Simulation summary

half-Heusler BiPdGd
functional: AM05
volume: 24.7 Å³/atom

beta-Ga₂O₃ (C2/m, No. 12)
functional: LAK
volume: 10.8 Å³/atom
experiment: volume = 10.44 Å³/atom (273 K, diffraction)

cubic Pt₃Ho (Pm-3m, No. 221)
functional: vdW-DF2
volume: 19.2 Å³/atom
experiment: volume = 16.71 Å³/atom (diffraction)

Zn2PN3 (Cmc21)
functional: optB88-vdW
volume: 10.7 Å³/atom

monoclinic H₃PO₄ (P2₁/c, No. 14)
functional: rev-vdW-DF2
volume: 9.9 Å³/atom
experiment: volume = 10.06 Å³/atom (295 K, diffraction)

β-MnB
functional: revPBE+D3
volume: 8.1 Å³/atom
experiment: volume = 8.59 Å³/atom (300 K, diffraction)

GdSi (Pnma)
functional: r2SCAN
volume: 22.4 Å³/atom
experiment: volume = 22.12 Å³/atom (diffraction)

YCrO4 (I41/amd)
functional: PBEsol, at 300 K with vibrations, on the crystal relaxed again in that
volume: 13.1 Å³/atom
experiment: volume = 13.17 Å³/atom (diffraction)